First-principles data

crystal, symmetry, system, experiment, method, average volume per atom [A^3/atom]
Ti3ZrO8, C222, +1.5% uniaxial strain along [010], -, r2SCAN+rVV10, 12.1
AsTe, Fm-3m, +1.6% uniaxial strain along [111], -, PBE+D3, 26.0
Al4Ag, P-6m2, -, -, PET-MAD-S 1.6 (machine-learned potential), 16.3
BaPt2S3, P41212, -1.6% biaxial strain in the (001) plane, unstrained BaPt2S3 (P41212): volume = 23.55 Å³/atom (diffraction), DFT (PBE), 23.9